- Sr4Hf3SnO12 (100) surface in P-1, top layer 2 O, then O and Sr2Hf2, from the bulk band edges: DFT-r2SCAN valence band maximum below the vacuum level 6.42 eV
- Mg2Ge3O8 (100) surface in C2/m, top layer Mg, then 4 O, from the bulk band edges: DFT-r2SCAN valence band maximum below the vacuum level 5.74 eV
- BeZnSi2P4 (001) surface in I-4, top layer a half layer of P, then BeSi, from the bulk band edges: DFT-HSE06 valence band maximum below the vacuum level 6.36 eV
- BaLaAlO4 in P212121, (001) surface, ending in La over O, from the bulk band edges: DFT-HSE06 valence band maximum below the vacuum level 5.12 eV
- BaHfSi3O9 (11-20) surface in P-6c2, top layer a half layer of Si2O4, then O, from the bulk band edges: DFT-r2SCAN valence band maximum below the vacuum level 7.86 eV
- NdP3O9 in C2221, (110) surface, ending in NdO over 2 O, from the bulk band edges: DFT-HSE06 (remark: 4f levels left out) valence band maximum below the vacuum level 7.77 eV
- tin diiodide (100) surface in C2/m, top layer I, then I and Sn, from the bulk band edges: DFT-HSE06 valence band maximum below the vacuum level 6.00 eV [observed: SnI2 (C2/m): ionisation energy = 5.64 eV (film, UPS)]
- BaYAgSe3 in P21/m, (001) surface, ending in Se over YSe, from the bulk band edges: DFT-HSE06 valence band maximum below the vacuum level 5.47 eV
- RbSm3F10 (100) surface in Fm-3m, top layer Sm, then a half layer of Rb and 4 F, from the bulk band edges: DFT-HSE06 (remark: 4f levels left out) valence band maximum below the vacuum level 9.00 eV
- Ba2NbWN5 (100) surface in Cmc21, top layer Ba2NbWN5, then Ba2NbWN5, from the bulk band edges: DFT-HSE06 valence band maximum below the vacuum level 4.61 eV
- CsDyCdTe3 (021) surface in Cmcm, top layer a half layer of Dy, then Te, from the bulk band edges: r²SCAN+rVV10 (remark: 4f levels left out) valence band maximum below the vacuum level 4.05 eV
- Al4CO4 in Cmc21, (010) surface, ending in O (out of CO) over C (out of CO) and 2 Al, from the bulk band edges: DFT-r2SCAN valence band maximum below the vacuum level 7.48 eV
- strontium oxide chloride (21-30) surface in P63mc, top layer Cl, then Cl (out of SrOCl), Cl, a half layer of Sr, Sr, 2 Cl, a half layer of Sr, SrO (out of SrOCl) and Cl, from the bulk band edges: DFT-HSE06 valence band maximum below the vacuum level 7.35 eV
- Ca5Sn2As6 in Pbam, (110) surface, ending in Ca over As, Ca and SnAs2, from the bulk band edges: DFT-HSE06 valence band maximum below the vacuum level 2.32 eV
- distorted inverse spinel lithium copper vanadate (121) surface, top layer O, then a half layer of Li and 3 O, from the bulk band edges: DFT-HSE06 valence band maximum below the vacuum level 7.82 eV
- AgMg2InTe4 (001) surface in I-42m, top layer a half layer of Mg, then 2 Te, from the bulk band edges: DFT-HSE06 valence band maximum below the vacuum level 6.68 eV
- Ni2ScSbO6 (11-20) surface in R3, top layer O, then 2 O, from the bulk band edges: DFT-HSE06 valence band maximum below the vacuum level 8.20 eV
- MgGa2V3O8 (110) surface in C2/m, top layer V, then Ga, from the bulk band edges: DFT-r2SCAN valence band maximum below the vacuum level 4.27 eV
- KNaGdNbO5 in P4/nmm, (101) surface, ending in half a plane of Na over 2 O, from the bulk band edges: DFT-r2SCAN valence band maximum below the vacuum level 4.14 eV
- AgInSeS (110) surface in Cc, top layer S, then In, S and In, from the bulk band edges: DFT-HSE06 valence band maximum below the vacuum level 6.38 eV
- CaV2O4 in C2221, (130) surface, ending in CaO over 2 O, from the bulk band edges: DFT-HSE06 valence band maximum below the vacuum level 4.09 eV
- Nd3CuSnS7 (11-20) surface in P63, top layer Nd, then a half layer of Nd and 2 S, from the bulk band edges: DFT-r2SCAN (remark: 4f levels left out) valence band maximum below the vacuum level 4.11 eV
- Sr5Co2N4 in P4/ncc, (001) surface, ending in 4 Sr over 4 N, from the bulk band edges: DFT-HSE06 (remark: The ionisation energy lies outside the usual range, so it may be wrong) valence band maximum below the vacuum level 2.33 eV
- Sr2CaMoO6 (10-1) surface in P21/c, top layer O, then O and O, from the bulk band edges: DFT-HSE06 valence band maximum below the vacuum level 7.06 eV